First-principles data

When tetragonal V₄CrRu₃ (P4/mmm) is calculated with rMS-RPBEl, the density of states within about 0.2 eV of the Fermi level is 0.999 states/eV per atom.

When monoclinic ZrPd₃Ge₂Si₂ (Pm) (at the lattice parameters of ZrCo₃Ge₂Si₂) is calculated with DFT-HSE06, the calculated band gap is 0.0 eV.

When tetragonal BZO (I4/mcm) is calculated with DFT-PBEsol (remark: doubtful: two programs disagree under PBEsol), the shear modulus (Hill average) is 78.61 GPa, the Young's modulus (Hill average) is 202.1 GPa, the elastic constant C44 is 54.19 GPa, the Poisson's ratio (Hill average) is 0.285, the longitudinal speed of sound in a polycrystal is 6.447 km/s and the transverse speed of sound in a polycrystal is 3.534 km/s. In the lab, BaZrO3 (Pm-3m) shows a Young's modulus of 243 GPa and a Poisson's ratio of 0.31. In the lab, BaZrO3 (cubic perovskite, Pm-3m) shows a shear modulus of 103 GPa.

We ran HSE06+D3 on beta-gallium monosulfide (P6₃/mmc) and found that its lattice constant a is 3.584 Å, its lattice constant c is 15.80 Å, its density is 3.846 g/cm³, its mean distance to the nearest neighbour is 2.327 Å, its shortest distance from S to its first shell of neighbours is 2.327 Å and its longest distance from S to its first shell of neighbours is 2.327 Å. Experiment gives it a = 3.585, c = 15.5 Å (hP8) and a density of 3.86 g/cm³ (298 K).

When trigonal Sc₂H₂ClBr₃ (P3m1) is calculated with sX-LDA, the calculated band gap is 3.5 eV.

We ran DFT-HSE06 on monoclinic Ag₂HgSiSe₂Te₂ (Pm) (-2.4% strain applied along the [001] axis) and found that its calculated band gap is 0.6 eV.

When monoclinic Zr₃Se₄Te₂ (C2/m) is calculated with rev-vdW-DF2, the volume is 27 Å³/atom.

We ran HSE06+D3 on C3I3P3 (R-3c) (at 3 GPa) and found that its calculated band gap is 1.8 eV.

When tetragonal FeAg₇ (I4/mmm) is calculated with DFT-r2SCAN (remark: doubtful), the density of states within about 0.4 eV of the Fermi level is 0.451 states/eV per atom.

We ran DFT (LDA) on a 2D form of PbFI and found that its mean in-plane Young's modulus of the sheet is 49.93 N/m.

When rhombohedral CB₄Cl₆O (R3m) is calculated with rVV10, the lowest optical phonon at the zone centre (negative if imaginary) is 32.56 cm⁻¹.

We ran SG4 on semseyite (Pb₉Sb₈S₂₁) (applied [100]–[010] shear of +3.38%) and found that its energy relative to the unstrained cell is 2.369 meV/atom and its shear stress is 0.917 GPa.